Compound; Space group; System; Method; Remark; Result; observed
rock-salt CsBr; Fm-3m; (001) in-plane biaxial strain of -4.5%; DFT-r2SCAN; without LO-TO splitting; ω_max(Γ) 103 cm^-1; unstrained CsBr (Pm-3m): highest zone-centre phonon = 76.39 cm⁻¹ (measured phonon dispersion)
AlInN₂; P4/mmm; -; PET-MAD-S 1.6 (machine-learned potential); -; "elastic constant C44 197.6 GPa; ν_H 0.233; longitudinal acoustic velocity (polycrystalline average) 7.925 km s⁻¹; polycrystalline transverse sound velocity 4.674 km s⁻¹; Debye temperature from elastic constants 701.3 K"; -
ZrAg₅Sn₂; Pmm2; -; DFT-PBEsol; without LO-TO splitting; ω_max(Γ) 191 cm^-1; -
Al3B5P8; P3m1; -; PBE+D3; -; average DOS within approximately ±0.4 eV of the Fermi level 0.282 states/eV per atom; -
Pb₂ZrTiO₆; Pmm2; uniaxially strained by -1.5% along [100]; DFT-PBEsol; -; "maximum distance from Zr to its first-shell neighbors 2.370 Å; mean strain normal to the load axis 0.678 %"; -
TiTaRe2; Pmmm; +2% biaxial strain in the (010) plane; PET-OMAD-S (machine-learned potential); -; average volume per atom 15.6 Å^3/atom; -
Sn2HfGeP4; Cm; -; DFT-r2SCAN; doubtful; hole effective mass m_h* harmonically averaged over directions 0.872 m0; -
WMo₂N₃; Cm; -; PET-OMAD-S (machine-learned potential); -; incompressibility 355 GPa; -
SnSSe; -; sheet, on the lattice of PtSSe; DFT-PBEsol; doubtful; valence band maximum below the vacuum level 5.93 eV; -
Al₂PSb; R3m; (10-10) in-plane biaxial strain of -0.5%; DFT-PBEsol; -; lowest Γ-point phonon frequency excluding acoustic modes (imaginary reported as negative) 67.31 cm^-1; -
K₃Li₃PAs; R3m; -; DFT-PBEsol; -; "a-axis lattice constant 5.856 Å; unit cell dimension c 21.69 Å; density ρ 1.887 g cm⁻³; mean nearest-neighbour (NN) spacing 2.772 Å; minimum distance from K to its nearest neighbors 3.224 Å; maximum distance from K to its first-shell neighbors 4.019 Å"; -
Tl₂InGaSe₄; I-42m; uniaxially strained by +3% along [001]; HSE06@PBE; -; calculated band gap E_g 1.27 eV; -
Sr2ZrSnO6; P4/m; +1% biaxial strain in the (001) plane; rigid-ion Morse (force field); -; "energy difference ΔE with respect to the unstrained lattice 2.542 meV atom⁻¹; average in-plane normal stress (+ tensile, − compressive) 2.908 GPa"; -
cubic BaZrO₃; -; uniaxially strained by +1.6% along [111]; DFT (LDA); without LO-TO splitting; ω_max(Γ) 521 cm^-1; unstrained BaZrO3 (cubic perovskite, Pm-3m): highest zone-centre phonon = 516 cm⁻¹ (single crystal, infrared reflectivity with Kramers-Kronig analysis)
WSSe; P-6m2; -; DFT-PBE; -; calculated band gap E_g 0.83 eV; WSSe (P3m1): optical gap = 1.89 eV (film, 1 layer, 4 K, reflectance contrast and photoluminescence)
Au₆SnSb; Pmm2; -; DFT-PBE; -; enthalpy of formation -0.02 eV per atom; -